First-principles data

With PBEsol, we obtain for the (010) surface of K4ThO4 in C2/m (5.6 Å film) a theoretical lowest direct bandgap of 0.603 eV. With MS-PBEl, we obtain for MgCdHgS₃ in Imm2, #44 a theoretical lowest direct bandgap of 1.390 eV. Calculations on Cd₂Hg₂ZnTe₅ in I-4m2, #119 with BEEF-vdW (remark: doubtful: the gap is so narrow that the bands may be crossed or inverted) yield a theoretical lowest direct bandgap of 0.091 eV. Calculations on the (100) face of KPbF₂Br in Cmcm, #63 (5.9 Å slab) with PBEsol yield a theoretical lowest direct bandgap of 3.835 eV. With HISS+SOC, we obtain for a 2D sheet of WMo₂S₄Te₂ in Cm, #8 (number of layers: 1) a theoretical lowest direct bandgap of 1.838 eV and a hole effective mass (harmonic mean over directions) of 0.406 m₀. With HSE06, we obtain for ordered PbS₀.₅Se₀.₅ in P4/nmm, #129 a theoretical lowest direct bandgap of 0.778 eV. Experimentally, PbS0.5Se0.5 (alloy, Fm-3m) has a band gap of 0.33 eV (300 K). With PBEsol, we obtain for the (11-20) face of CsClF₆ in R-3m, #166 (5.7 Å slab) a theoretical lowest direct bandgap of 3.495 eV. Calculations on the (110) face of polar orthorhombic hafnium dioxide in Pca2₁, #29 (7.2 Å slab) with r2SCAN yield a theoretical lowest direct bandgap of 4.520 eV. In experiments on bulk HfO2 (phase not stated), the smallest direct gap is 5.9 eV. With HSE06, we obtain for the (110) face of ordered GaP₀.₅Sb₀.₅ in I-42d, #122 (8.2 Å slab) a theoretical lowest direct bandgap of 1.991 eV. With HSE06, we obtain for the (010) face of Sn₂Ge₃Se₄Te in Cm, #8 (4.1 Å slab) a theoretical lowest direct bandgap of 1.597 eV. Calculations on the (100) face of ordered PbSe₀.₄Te₀.₆ in Immm, #71 (8.9 Å slab) with HISS (remark: doubtful: the cells may differ in a second way, such as a distortion that only some of them made, so their differences needn't come from the stated change) yield a theoretical lowest direct bandgap of 1.518 eV. Calculations on the (10-10) face of MgSc₂SnO₆ in P-3m1, #164 (5.8 Å slab) with HSE06 yield a theoretical lowest direct bandgap of 2.893 eV. With r2SCAN, we obtain for the (010) surface of Fr2Zn2Te3 in C2/m (4.5 Å film) (remark: doubtful: the cells may differ in a second way, such as a distortion that only some of them made, so their differences needn't come from the stated change) a theoretical lowest direct bandgap of 2.530 eV. Calculations on GaAl2B2As5 in R3m with r²SCAN+D4 yield a theoretical lowest direct bandgap of 0.520 eV. Calculations on PbSnTe₂ in Amm2, #38 with rev-vdW-DF2 yield a theoretical lowest direct bandgap of 0.658 eV. With HSE06, we obtain for the (110) surface of La3NPBi in P21/m (7.7 Å film) a theoretical lowest direct bandgap of 0.937 eV. With r2SCAN, we obtain for the (100) surface of NaLiSeO4 in I-4 (13.2 Å film) a theoretical lowest direct bandgap of 4.571 eV. With evGW0@r²SCAN, we obtain for ordered MoS₀.₅Te₁.₅ in Pmn2₁, #31 a theoretical lowest direct bandgap of 1.228 eV. With HSE12s, we obtain for CoCl3 in R-3 a theoretical lowest direct bandgap of 3.810 eV. With HSE06@PBE, we obtain for the (10-10) surface of ZnTe in P63mc (7.4 Å film) a theoretical lowest direct bandgap of 2.254 eV. As measured, bulk ZnTe (F-43m) has a band gap of 2.26 eV. With r2SCAN, we obtain for the (100) face of ordered Ge₀.₇₅Si₀.₂₅ in P2₁/m, #11 (13.7-Å-thick slab passivated with hydrogen) a theoretical lowest direct bandgap of 0.947 eV. With HSE06@PBE, we obtain for a sheet of SnO2 in P-3m1 (3 layers) a theoretical lowest direct bandgap of 4.093 eV. When SnO2 (P42/mnm) is measured, the band gap is 3.6 eV (n-type). With MS1, we obtain for the (110) face of ZrNbO₄ in I4₁md, #109 (9.6 Å slab) a theoretical lowest direct bandgap of 0.389 eV. With HSE06, we obtain for the (100) face of Cd₄ZnS₄Te in I-4m2, #119 (8.3 Å slab) a theoretical lowest direct bandgap of 1.782 eV.